Simulation summary

Compound	Space group	Case	Theory	Remark	Magnetic moment [Bohr magnetons per atom]	observed
Ba1 Eu2 O5 Si1	I4/mcm	-	PBE+U	-	1.56	-
O4 V1 W1	Pmn21	-	rSCAN	-	0.34	-
Mn1 P1	Pnma	on the lattice of MnAs	DFT-PBEsol	-	0.80	unstrained Mn1 P1 (B31, Pnma): saturation moment per atom 0.6 μB (2S per Mn from saturation magnetization)
Ge1 Ni2 Ru1	Fm-3m	on the lattice of RuNi2Sn	PW91	-	0.23	-
HfWV2O8	Cmm2	-	PBEsol+U	-	0.33	-
Co2 Pt6 Si3 Zn4	Cmcm	-	DFT-PBE	-	0.20	-
Co3 Fe1 Ni3 Pd1	P-4m2	-2.4% uniaxial strain along [001]	PW91	-	1.21	-
VTaO4	Cmmm	at 20 GPa	DFT-PBEsol	-	0.31	-
Co6 Fe1 Mn1	P4/mmm	+0.8% biaxial strain in the (110) plane	DFT-PBE	doubtful	0.94	-
Mn1 Ni1 P2 S6	C2	+1.2% biaxial strain in the (001) plane	rev-vdW-DF2	-	0.30	-
Co3 Pd2 Y1	P6322	-	DFT-PBE	-	0.80	-
Co1 Cu1 Fe1 Pd1	Pmmm	+3% biaxial strain in the (001) plane	BLYP	-	1.24	-
Cl4 Fe3 Ga3 N4	Imm2	+0.8% biaxial strain in the (001) plane	DFT-PBEsol	-	0.83	-
cubic PbVO3	Pm-3m	-	WC	doubtful	0.13	-
O17 Sr8 V4	Imm2	-	PBE+U	-	0.07	-
Co1 Cr4 Mg1 O8	F-43m	-	DFT-r2SCAN	not the ground state	1.07	-
Ag1 Ir3 Ni2	P3m1	-	RPBE	-	0.31	-
Al3 C6 Co20	Fm-3m	-	DFT-PBE	-	0.53	-
Co5 Ir1	C2/m	+1.5% uniaxial strain along [100], other dimensions held	LDA (VWN)	-	1.25	-
CrFeCuGa	P4mm	at 12 GPa	DFT-PBE	-	0.00	-
Ag2 Cr9 O19	C2/m	-	DFT-r2SCAN	-	0.60	-
Co2PtAl	Pmmm	-	DFT-PBE	-	0.64	-
Cu1 Mn1 Te2	P-3m1	-	DFT-PBEsol	-	0.99	-
Ni2 Pd1 Pt1	I4/mmm	-	WC	-	0.54	-
VHf	Pm-3m	-	DFT-PBE	not the ground state	1.13	-
Br1 O1 V1	-	two-dimensional structure, +0.75% biaxial strain in its plane	DFT (LDA)	-	0.66	-
O6 Re1 V2	P42/mnm	-	DFT-r2SCAN	-	0.56	-
Mn1 Te2 Zn1	P-4m2	+1.5% biaxial strain in the (001) plane	DFT-PBEsol	-	0.00	-
As1 Bi1 Mn1 V1	P3m1	on the lattice of MnVAsSb	DFT-PBEsol	-	0.90	-
Fe1 Na1 O2	P41212	started as P212121	DFT-PBEsol	not the ground state	1.25	Fe1 Na1 O2 (R-3m): saturation moment per atom 1.25 μB (in a saturating field, pulsed-field magnetization to 25 T)
Re1 S4 Zr1	P-6m2	-	DFT-r2SCAN	-	0.06	-
Al2 C2 La3 Mn3	P-4m2	at 8 GPa	DFT-r2SCAN	-	0.90	-